LuTaSe4 (#13), 1 GPa | DFT-r2SCAN | atomic volume: 24.2 A^3/atom
TiPt2Al (#123) | DFT-r2SCAN | lowest optical phonon frequency at Γ (imaginary shown as negative): 80.49 cm⁻¹
Sr3WO6 (#12), -1% equibiaxial strain in (010) | MVS | hole effective mass m_h* harmonically averaged over directions: 2.732 m_0
Zr7Cr6 (#166) | DFT-PBEsol | atomic volume: 16.6 A^3/atom
Cs2TlCl5 (#107), -0.75% [110] uniaxial strain | DFT-HSE06 | unit-cell edge length a: 7.889 Å | lattice parameter c: 9.894 Å | density: 3.492 g/cc | average nearest-neighbor distance ⟨d_NN⟩: 2.801 Å | shortest Cl nearest-neighbour distance: 2.456 Å | largest Cl–ligand distance in the first coordination shell: 2.550 Å
Nb2V3Mo (#166), -3% equibiaxial strain in (0001) | DFT (LDA) | computed band gap E_g: 0.00 eV
LaPtGe2 (Cmcm), +2.4% uniaxial strain along [010] | DFT-r2SCAN | unit-cell edge length a: 4.384 Å | b lattice parameter: 17.71 Å | lattice parameter c: 4.387 Å | density: 9.345 g/cc | average nearest-neighbor distance ⟨d_NN⟩: 2.715 Å | shortest Ge nearest-neighbour distance: 2.493 Å; vs lab value: LaPtGe2 (Cmcm): a = 4.377, b = 17.186, c = 4.394 Å (X-ray diffraction, on the paper's own axes)
PbB2S4 (#97), at the lattice parameters of PbB2Se4 | DFT-HSE06 (remark: doubtful) | electron band mass: 0.59 m_0
Pb2Sb2S3Po2 (P-3m1) | DFT (LDA) | ΔE_f: -0.35 eV per atom
Mg6SnSiNF (#216), -1.6% [111] uniaxial strain | optB88-vdW | atomic volume: 16.9 A^3/atom
LuAgMo2O8 (#164), 20 GPa | HSE06+BSE (remark: doubtful) | binding energy of the lowest zero-momentum exciton: 0.882 eV | lowest dipole-allowed exciton energy: 3.343 eV | refractive index at 589 nm including excitonic effects: 2.172
KRuO3 (#14), +1% (001) biaxial strain, out-of-plane dimension fixed | optPBE-vdW | magnetic moment: 0.20 μB/atom
CoNi4 (#139), at the lattice parameters of RhNi4 | HSE12s | magnetic moment: 1.13 μB/atom
ordered LaAs0.5Sb0.5 (#123) | RPA@r2SCAN (remark: doubtful: it includes the strain energy of another functional's geometry) | energy relative to the ordered R-3m structure: 26.02 meV/atom
C6Cl2N2S4 (P21/c), at 6 GPa | DD-r2SCANH | computed band gap E_g: 0.89 eV
HfAgSi2 (#129), at the lattice parameters of HfCuSi2 | SevenNet-l3i5 (machine-learned potential) | Hill-averaged shear modulus G_H: 59.90 GPa | polycrystalline Young's modulus (Hill): 164.1 GPa | stiffness matrix element C11: 308.5 GPa | stiffness matrix element C12: 267.0 GPa | stiffness matrix element C13: 146.0 GPa | stiffness matrix element C33: 238.7 GPa